{"compound": "ScMo2Cr", "space_group": "P2/m", "system": "-1% biaxial strain in the (100) plane", "method": "PBEsol", "unit cell dimension a [angstrom]": 2.781, "lattice parameter b [angstrom]": 4.265, "c lattice constant [angstrom]": 5.162, "density [g/cc]": 7.952, "mean nearest-neighbor separation [angstrom]": 2.623, "shortest Cr–neighbor distance in the first coordination shell [angstrom]": 2.599}
{"compound": "Ge3C", "space_group": "P-4m2", "system": "+2.4% biaxial strain in the (110) plane", "method": "PBEsol", "unit cell dimension a [angstrom]": 3.629, "c lattice constant [angstrom]": 10.54, "density [g/cc]": 5.505, "mean nearest-neighbor separation [angstrom]": 2.211, "shortest Ge–neighbor distance in the first coordination shell [angstrom]": 2.097, "longest Ge bond length in the first coordination shell [angstrom]": 2.403}
{"compound": "Pb3ZrTi2O9", "space_group": "Pmm2", "method": "r2SCAN", "unit cell dimension a [angstrom]": 3.979, "lattice parameter b [angstrom]": 11.83, "density [g/cc]": 7.777, "mean nearest-neighbor separation [angstrom]": 2.024, "shortest Pb–neighbor distance in the first coordination shell [angstrom]": 2.482, "longest Pb bond length in the first coordination shell [angstrom]": 2.907}
{"compound": "RbAu3Se2", "space_group": "P-3m1", "method": "PBE", "unit cell dimension a [angstrom]": 6.284, "c lattice constant [angstrom]": 5.636, "density [g/cc]": 7.189, "mean nearest-neighbor separation [angstrom]": 2.695, "shortest Se–neighbor distance in the first coordination shell [angstrom]": 2.474, "longest Se bond length in the first coordination shell [angstrom]": 2.474, "experimental value": "a = 6.112 Å (single crystal, single-crystal diffraction)"}